formula  space group  system  lab value  method  remark  result
InAlO3  R-3c  -  -  LAK  -  directionally averaged hole effective mass (harmonic mean) 1.984 m₀
bcc Fe  Im-3m, cubic  neutral C in an interstitial position, 32-atom host supercell  -  PBE  -  largest displacement of a host atom 0.345 Å
Ge3Si3N8  C2, monoclinic  O atom occupying a N lattice site (site 1 of 4), 6.25% O doping  -  PBE  doubtful  cell spin magnetic moment 1 μB
InAlS3  Cm, monoclinic  two-dimensional (2D) nanosheet, 1-layer slab  -  PBE+D3(BJ)  doubtful  electron affinity (EA) 5.13 eV
TiNbN2  P-6m2  (11-20) surface, 5.8 Å film  -  r2SCAN  doubtful: it includes the strain energy of another functional's geometry  surface energy σ 2.82 J/m2
TaNbN2  P-6m2, hexagonal  neutral vacant Ta site, supercell size: 32 atoms, reference: pure elements  -  PET-OMAD-S (machine-learned potential)  -  defect formation energy 2.94 eV
V2MoO8  Cm, monoclinic  two-dimensional (2D) nanosheet, 2-layer  -  B3LYP  doubtful  electron affinity (EA) 7.47 eV
Na3LiCr2O8  Amm2  -  -  PBEsol  -  avg. distance from Li to its 4 NNs 2.139 Å
pyrite-type PdSe2 (110)  -  6.7 Å thin film  -  r2SCAN  -  DOS within ~0.2 eV of EF 0.573 states/eV per atom
MnP-type PtGe (001)  Pnma, orthorhombic  6.1 Å thin film  -  PBEsol  -  WF 4.67 eV
TaNbO5  P21/m  neutral O vacancy (site 3 of 4), 28-atom cell  -  PBE  -  average outward relaxation of the first-neighbor shell around the defect -0.006 Å; largest displacement of a host atom 0.440 Å
Ga4AlIn3N8  R-3m, rhombohedral  -  -  PBEsol+D3  doubtful: it includes the strain energy of another functional's geometry  excess enthalpy over a mechanical mixture of R-3m GaInN2 and R-3m GaAlN2 55.67 meV/atom
Ba2TeS5  Cmm2, orthorhombic  -  -  PBE  -  V/N 26.8 Å³ per atom
MgPb  C2/m  -  -  PET-OMAD-S (machine-learned potential)  -  V/N 25.3 Å³ per atom
WMoS4  Pmma  Nb substituting for Mo, 1 in 4  -  PBE+D3(BJ)  -  a-axis lattice constant 11.95 Å; b 3.177 Å; lattice parameter c 5.505 Å; ⟨dNN⟩ (dopant site, 6-fold coordination) 2.433 Å; change in average atomic volume 0.394 %
BaClBr  P4/nmm, tetragonal  neutral vacant Br site, 24-atom host supercell  -  HSE06@PBE  -  calculated largest Eg near the Fermi energy 4.303 eV; calculated electronic gap between occupied and empty levels 0.648 eV; cell spin magnetic moment 0.999 μB; maximum spin magnetic moment on a single atom 0.018 μB
In2GaAl2P5  R3m  -  -  PET-MAD-S 1.6 (machine-learned potential)  -  V/N 22.5 Å³ per atom
In2Ga2SSe3  Cm, monoclinic  two-dimensional (2D) nanosheet, 2-layer  -  LDA  doubtful  electron affinity (EA) 4.55 eV
MoGeSi  I4mm, tetragonal  -  -  PET-OMat-S (machine-learned potential)  without LO-TO splitting  highest phonon wavenumber at q = 0 (without LO–TO splitting) 336 cm-1
MgB2Si2  P2_1/c, monoclinic  neutral vacant Mg site, supercell size: 30 atoms, reference: pure elements  -  r2SCAN  -  defect formation energy 2.29 eV
GeCr2SiTe6  R3, rhombohedral  two-dimensional (2D) nanosheet, 1-layer slab  -  r²SCAN+rVV10  -  maximum spin magnetic moment on a single atom 3.230 μB
In  -  (001) film, about 7 Å thick, with Fe for the outermost In  -  PBEsol  -  calculated energy gap 0.00 eV
CdGeN2  P3m1, trigonal  biaxially strained by +1% in the ordered crystal's own (0001) plane  -  RPBE  doubtful  DOS within ~0.4 eV of EF 0.130 states/eV per atom
4H-GaSe  -  neutral vacant Se site (site 3 of 4), 48-atom host supercell  -  PBE+D3(BJ)  -  average outward relaxation of the first-neighbor shell around the defect -0.381 Å; largest displacement of a host atom 0.381 Å
AlB2-type YB2  -  -  -  r2SCAN  -  DOS within ~0.2 eV of EF 0.283 states/eV per atom; mean Fermi speed 6.582 10⁵ m/s
In2Al2PAs3  Cm  (010) surface, 4.1 Å film  -  LDA  -  surface energy σ 0.64 J/m2
MgZnHgTe3 (100)  Imm2, orthorhombic  6.7 Å thin film  -  PBE  -  VBM depth below vacuum 5.02 eV
Sr2RuFeO6  Fm-3m, cubic  -  -  PBE  not the ground state  formation energy from the elements -1.90 eV/atom
orthorhombic CuS  Cmcm  (001) surface, 21.9 Å film  -  PBE  -  DOS within ~0.2 eV of EF 0.255 states/eV per atom
Al2AsSb  Pmm2  -  -  PET-OMat-S (machine-learned potential)  -  V/N 26.7 Å³ per atom
MgSnO2 (010)  P2_1/m, monoclinic  5.3 Å thin film  -  PBE  doubtful: it includes the strain energy of another functional's geometry  surface energy σ 0.82 J/m2
HfN  P6_3/mmc, hexagonal  -  HfN (Fm-3m): volume 11.53 Å³/atom (diffraction)  SevenNet-0 (machine-learned potential)  -  V/N 11.7 Å³ per atom